Formula & Space group & Case & Theory & Remark & Result & experimental value \\
\hline
BaLu2Ag3 & P4/mmm & - & PET-OMat-S (machine-learned potential) & - & V/N 26.0 Å3/atom & - \\
CuAl & P6/mmm & - & SOGGA & - & V/N 14.7 Å3/atom & CuAl (C2/m): volume = 14.03 Å³/atom (diffraction) \\
TaMn3Ge2C2 & P3m1 & - & BEEF-vdW & - & mean density of states in a window of roughly ±0.2 eV centred on EF 0.481 states/eV per atom; degree of spin polarisation around EF -18.72 %; maximum spin magnetic moment on a single atom 2.119 μ_B & - \\
rhombohedral Ge2NiPtSi2 & R-3m, rhombohedral & - & LDA & - & mean density of states in a window of roughly ±0.2 eV centred on EF 0.340 states/eV per atom & - \\
POF & P21 & - & HSE06+D3(BJ) & without LO-TO splitting & highest phonon wavenumber at q = 0 (without LO–TO splitting) 971 cm^-1 & - \\
monoclinic ordered AgAlSe1.5S0.5 & C2, monoclinic & - & rMS-RPBEl & - & formation energy from the elements -0.60 eV per atom & - \\
NiP2O6 & C2/m & - & vdW-DF & - & magnetic moment per atom 0.22 μB per atom & - \\
monoclinic MoNbS4 & Pm, monoclinic & - & rMS-RPBEl & - & mean density of states in a window of roughly ±0.4 eV centred on EF 0.495 states/eV per atom & - \\
ZnInAl3 & Cm & - & BEEF-vdW & - & mean density of states in a window of roughly ±0.4 eV centred on EF 0.403 states/eV per atom & - \\
monoclinic SeTeW & C2/m, monoclinic & ε_biax = -2% in the (100) plane & HSE06+D3(BJ) & - & V/N 21.3 Å3/atom & - \\
As4Se3SBr4 & Cm & - & rVV10 & - & hole eff. mass (directional harmonic avg.) 1.875 m₀; G_Hill 11.57 GPa; isotropic Young's modulus in the Voigt–Reuss–Hill (VRH) scheme 30.16 GPa; Γ-point frequency of the computational cell's topmost phonon branch 281.0 cm^-1; mixing enthalpy with respect to P21/m AsSeBr and P21/m AsSBr 1.164 meV atom⁻¹; Poisson's ratio (Hill) 0.304 & - \\
rhombohedral CdMgSe3Zn & R3m, rhombohedral & - & HSEsol & - & softest optical mode frequency at q = 0 (negative if unstable) 36.77 cm^-1 & - \\
trigonal As5Ga4In2P & P3m1, trigonal & - & LDA & - & V/N 23.5 Å3/atom & - \\
cubic AlCsH6NaRb & F-43m, cubic & - & LDA & - & me* 0.37 m₀ & - \\
trigonal Al3Rh2 & P-3m1, trigonal & - & PBEsol+DMFT & - & largest lasting magnetic moment of any d shell in the paramagnetic regime 0.010 μ_B; largest instantaneous d-shell magnetic moment 1.095 μ_B; ratio of the quasiparticle effective mass to the band mass 1.044 & - \\
KAu2P2 & I4/mmm & - & HISS & - & mean density of states in a window of roughly ±0.2 eV centred on EF 0.192 states/eV per atom & - \\
tetragonal MgNOSc & P4/mmm, tetragonal & - & r2SCANh & - & calculated minimum direct band gap 1.968 eV & - \\
monoclinic NSeTa & C2/m, monoclinic & - & r2SCAN & - & formation energy from the elements -0.85 eV per atom & - \\
monoclinic Au2MgSn & Pm, monoclinic & - & PBEsol & - & formation energy from the elements -0.37 eV per atom & - \\
monoclinic Br4GaHgSnTl & Cm, monoclinic & - & PBEsol & doubtful & hole eff. mass (directional harmonic avg.) 0.510 m₀ & - \\
rhombohedral Ca2Ga3Mg & R-3m, rhombohedral & with the lattice vectors of Ca2MgAl3 & r2SCAN & - & phonon-limited in-plane resistivity ρab at 300 K 15.87 μΩ-cm; c-axis electron-phonon resistivity at 300 K 27.45 μΩ-cm; λe-ph 0.616; conduction-electron mean free path at 300 K 6.323 nm & - \\
trigonal ordered Ba0.5Sr0.5CaOSe & P3m1, trigonal & - & r2SCAN+D3(BJ) & - & V/N 25.9 Å3/atom & - \\
tetragonal Ag2O2Sr & I41/amd, tetragonal & - & PBEsol & doubtful: two programs disagree under PBEsol & total (electronic + ionic) dielectric constant 26.3 & - \\
tetragonal MgNScZr2 & P4/mmm, tetragonal & ε_biax = +0.8% in the (001) plane & PBEsol & - & softest optical mode frequency at q = 0 (negative if unstable) 182.2 cm^-1 & - \\